{"formula": "CuMnF4", "sg": "I4/mcm", "case": "compare: mixture", "xc": "RPBE against the same mixture", "energy in RPBE above the mixture of its competing phases [meV per atom]": 43}
{"formula": "rhombohedral CeRu5Al4", "sg": "R-3m", "xc": "DFT-r2SCAN", "formation energy [eV per atom]": -0.6}
{"formula": "tetragonal SrHfO3", "xc": "r2SCAN+U", "volume [Å³ per atom]": 14}
{"formula": "CsCr3Te3", "sg": "P63/m", "xc": "r2SCAN+rVV10", "net magnetic moment [μB per atom]": 0.0}
{"formula": "MgTiB", "sg": "P63/mmc", "case": "no spin", "xc": "DFT-r2SCAN", "formation energy [eV per atom]": -0.5}
{"formula": "rhombohedral NaLa2TaO6", "sg": "R3", "xc": "DFT-HSE06", "calculated band gap [eV]": 5.9}
{"formula": "orthorhombic SbO2F", "sg": "Pnma", "xc": "r2SCAN+rVV10", "bulk modulus [GPa]": 60}
{"formula": "monoclinic YSc3S6", "sg": "C2/m", "xc": "DFT-r2SCAN", "formation energy [eV per atom]": -2.3}
{"formula": "hexagonal NaBeAs", "sg": "P6_3/mmc", "xc": "DFT-HSE06", "formation energy [eV per atom]": -0.5}
{"formula": "monoclinic Gd2NiSi2", "sg": "C2/m", "xc": "DFT-r2SCAN", "density [g/cm³]": 7.38, "energy above competing phases [meV/atom]": -2, "cohesive energy [eV/atom]": 5.22, "states at Fermi level [per eV per atom]": 0.46}
{"formula": "orthorhombic MoRuP", "sg": "Pnma", "xc": "DFT-r2SCAN", "shear modulus [GPa]": 124, "Young's modulus [GPa]": 324}
{"formula": "trigonal Li6ZnGe2", "sg": "P3m1", "xc": "DFT-r2SCAN", "net magnetic moment [μB per atom]": 0.0}
{"formula": "GdAs", "sg": "Fm-3m", "xc": "r2SCAN+rVV10", "density [g/cm³]": 7.66, "cohesive energy [eV/atom]": 5.44, "states at Fermi level [per eV per atom]": 0.082}
{"formula": "triclinic MnS3", "sg": "P-1", "xc": "DFT-PBE", "volume [Å³ per atom]": 27}
{"formula": "α-AlF3", "sg": "R-3c", "xc": "DFT-PBE", "shear modulus [GPa]": 59, "Young's modulus [GPa]": 116}
{"formula": "orthorhombic Cs2NbPb2Sn3", "sg": "Cmcm", "xc": "PBEsol, fully quasi-harmonic", "mean linear thermal expansion at 300 K in the full quasi-harmonic approximation by PBEsol [10⁻⁶/K]": 24.3}
{"formula": "Tm2In", "sg": "Cmmm", "xc": "DFT-r2SCAN", "density [g/cm³]": 9.31, "energy above competing phases [meV/atom]": 82, "states at Fermi level [per eV per atom]": 0.92}
{"formula": "GaZrS2", "sg": "P63/mmc", "xc": "DFT-r2SCAN", "shear modulus [GPa]": 22, "Young's modulus [GPa]": 56}
{"formula": "tetragonal LiCrTe2", "sg": "I4_1/amd", "xc": "DFT-r2SCAN", "net magnetic moment [μB per atom]": 0.8}
{"formula": "U4FeSi3", "sg": "Pm", "xc": "DFT-r2SCAN", "density [g/cm³]": 10.72, "cohesive energy [eV/atom]": 5.28, "states at Fermi level [per eV per atom]": 1.41}
{"formula": "Cs2PtC2", "sg": "P-3m1", "xc": "DFT-r2SCAN", "density [g/cm³]": 5.51, "cohesive energy [eV/atom]": 4.63}
{"formula": "A-site-ordered perovskite LaMn3Cr4O12", "xc": "DFT-PBE", "calculated band gap [eV]": 1.1}
{"formula": "CrMn5C2", "sg": "Pmn21", "xc": "DFT-PBE", "volume [Å³ per atom]": 9}
{"formula": "hexagonal Ca5ZnPb3", "sg": "P6_3/mcm", "xc": "DFT-r2SCAN", "density [g/cm³]": 5.51, "energy above competing phases [meV/atom]": 52, "cohesive energy [eV/atom]": 2.85, "states at Fermi level [per eV per atom]": 0.73}
{"formula": "rhombohedral MnWI6", "sg": "R-3", "xc": "r2SCAN+U+rVV10", "formation energy [eV per atom]": -0.3}
{"formula": "rhombohedral RbSb2O3I", "sg": "R3m", "xc": "DFT-r2SCAN", "formation energy [eV per atom]": -1.5}
{"formula": "monoclinic Tl3SbBr6", "sg": "P2_1/c", "xc": "DFT-PBE", "net magnetic moment [μB per atom]": 0.0}
{"formula": "triclinic RbTl2SbF6", "sg": "P1", "xc": "r2SCAN+rVV10", "formation energy [eV per atom]": -2.4}
{"formula": "double perovskite Sr2CoTeO6", "xc": "PBEsol+DMFT at 600 K, paramagnetic", "largest instantaneous local moment along one axis by DMFT [μB]": 2.87, "paramagnet's largest lasting local moment along one axis by DMFT [μB]": 2.8, "gap of the paramagnet by DMFT [eV]": 2.1}
{"formula": "Li4Mn3O8", "sg": "R-3m", "xc": "r2SCAN+U", "volume [Å³ per atom]": 9}
{"formula": "orthorhombic ReO3Cl", "sg": "Immm", "xc": "r2SCAN+rVV10", "net magnetic moment [μB per atom]": 0.0}
{"formula": "tetragonal CsAuBr3 perovskite", "sg": "I4/mmm", "xc": "HSEsol", "calculated band gap [eV]": 1.2, "lab value": "band gap 1.6 eV (optical measurement)"}